Computed values

Q: What does PET-OMAD-S (machine-learned potential) give for TaCuZn<sub>2</sub> intermetallic in P4/mmm?
A: The elastic constant C<sub>44</sub> is 104.8 GPa, the Poisson's ratio from the Hill-averaged bulk and shear moduli is 0.340, the v<sub>L</sub> (polycrystal) is 4.346 km s⁻¹, the transverse wave speed c<sub>T</sub> in a polycrystalline solid is 2.138 km s⁻¹ and the Debye temperature from elastic constants is 297.3 K.

Task: estimate the LDA result for NbAgCu<sub>4</sub> intermetallic in F-43m.
Answer: enthalpy of formation 0.06 eV/atom

Q: What does HSE06 give for Nb<sub>2</sub>W<sub>5</sub> intermetallic in R-3m (biaxial ε<sub>∥</sub> = -0.5%, (0001) plane) (remark: doubtful: differences from other cells or methods may come from unequal k-meshes, smearings or other settings; without LO-TO splitting)?
A: The highest-frequency Γ mode without LO–TO splitting is 252 cm-1.

Task: estimate the r2SCAN result for RbSi in P-62m.
Answer: cell volume per atom 46.5 Å^3/atom
In the lab, RbSi (P-43n) shows a volume of 34.66 Å³/atom (293 K, diffraction).

Task: estimate the PBEsol result for magnesium cadmium mercury sulfide (MgCdHgS<sub>3</sub>) in P-4m2.
Answer: Debye temperature from elastic constants 214.8 K

Task: estimate the r²SCAN+SOC result for HfV<sub>3</sub>Si<sub>2</sub>C<sub>2</sub> in P3m1.
Answer: enthalpy of formation -0.62 eV/atom

Task: estimate the LDA result for Lu<sub>2</sub>NS in R3m.
Answer: calculated band gap E<sub>g</sub> 0.00 eV

Q: What does SevenNet-0 (machine-learned potential) give for zirconium niobium nitride (ZrNbN<sub>2</sub>) in P4/mmm?
A: The wavenumber of the lowest-lying optical phonon at the Brillouin zone centre (negative if imaginary) is -216.4 cm-1.

Q: What does r²SCAN+D3(BJ)-ATM give for calcium bismuth tantalum oxide (Ca<sub>2</sub>BiTaO<sub>6</sub>) in R-3?
A: The cell volume per atom is 14.0 Å^3/atom.

Q: What does r²SCAN+rVV10 give for pyrite-type cobalt phosphosulfide?
A: The calculated band gap E<sub>g</sub> is 1.42 eV.
In experiments on CoPS (pyrite-type derivative, tetragonal), the band gap is 0.4 eV (298 K).

Task: estimate the PBEsol result for ZrNi<sub>2</sub>Cu<sub>3</sub> intermetallic in P6/mmm.
Answer: electrical resistivity at 300 K 14.8 micro-ohm cm

Q: What does LDA give for HgGeS in P3m1 (biaxial ε<sub>∥</sub> = +2.4%, (0001) plane) (remark: doubtful: it relaxed to a cell whose proportions differ from the given one's by over 8%)?
A: The cell volume per atom is 21.7 Å^3/atom.